{"formula": "GaNaTe2", "sg": "#140", "xc": "r2SCANh", "cell volume per atom [Å³ per atom]": 29}
{"formula": "ordered Mg0.5Cd0.5O", "sg": "#33", "xc": "r2SCANh", "cell volume per atom [Å³ per atom]": 14}
{"formula": "F4SnZn", "sg": "#2", "xc": "r2SCAN+rVV10", "cell volume per atom [Å³ per atom]": 13}
{"formula": "Co2Fe13", "sg": "#12", "xc": "r2SCAN", "cell volume per atom [Å³ per atom]": 12}
{"formula": "MoO6Sc2", "sg": "#150", "xc": "r2SCANh", "cell volume per atom [Å³ per atom]": 12}
{"formula": "C4LiN4Tl", "sg": "#215", "xc": "HSE06", "cell volume per atom [Å³ per atom]": 24}
{"formula": "ordered In1.5Ga0.5O3", "sg": "#148", "xc": "r2SCAN", "cell volume per atom [Å³ per atom]": 12}
{"formula": "N", "sg": "#167", "xc": "r2SCAN+D4", "cell volume per atom [Å³ per atom]": 22}
{"formula": "CuMn2O4", "sg": "P4332", "xc": "r2SCAN+U", "cell volume per atom [Å³ per atom]": 10, "observed": "CuMn2O4 (Fd-3m): volume = 10.25 Å³/atom (diffraction)"}
{"formula": "Sc2SnTe", "sg": "#63", "xc": "r2SCAN", "cell volume per atom [Å³ per atom]": 25}
{"formula": "NpS3Y2", "sg": "#139", "xc": "r2SCAN", "cell volume per atom [Å³ per atom]": 22}
{"formula": "Rb2Te2", "sg": "Pbam", "xc": "vdW-DF-cx", "cell volume per atom [Å³ per atom]": 38}
{"formula": "Tm3GaN", "sg": "Pm-3m", "xc": "r2SCAN", "cell volume per atom [Å³ per atom]": 20}
{"formula": "B3 MgS", "xc": "r2SCAN+rVV10", "cell volume per atom [Å³ per atom]": 22, "observed": "MgS (Fm-3m): volume = 17.61 Å³/atom (diffraction)"}
{"formula": "ordered CaTe0.8S0.2", "sg": "#119", "xc": "HSEsol", "cell volume per atom [Å³ per atom]": 37}
{"formula": "AlCo5Sc12", "sg": "#71", "xc": "r2SCAN", "cell volume per atom [Å³ per atom]": 19}
{"formula": "AgAlO4Zn2", "sg": "#121", "xc": "r2SCAN", "cell volume per atom [Å³ per atom]": 12}
{"formula": "AsInSe3", "sg": "#36", "xc": "r2SCAN+rVV10", "cell volume per atom [Å³ per atom]": 25}
{"formula": "BiMn2O5", "sg": "Pbam", "xc": "r2SCAN", "cell volume per atom [Å³ per atom]": 12, "observed": "volume = 11.59 Å³/atom (diffraction)"}
{"formula": "CaN2Zn2", "sg": "#164", "xc": "HSE06", "cell volume per atom [Å³ per atom]": 12}
{"formula": "CdCu2S3SeSn", "sg": "#8", "xc": "r2SCAN+rVV10", "cell volume per atom [Å³ per atom]": 22}
{"formula": "Fe3InSi2", "sg": "P6/mmm", "xc": "r2SCAN", "cell volume per atom [Å³ per atom]": 14}
{"formula": "O6Se2Ti", "sg": "#14", "xc": "r2SCAN", "cell volume per atom [Å³ per atom]": 16, "observed": "volume = 13.75 Å³/atom (diffraction)"}
{"formula": "AlCa2Ru2", "sg": "#71", "xc": "r2SCAN", "cell volume per atom [Å³ per atom]": 21}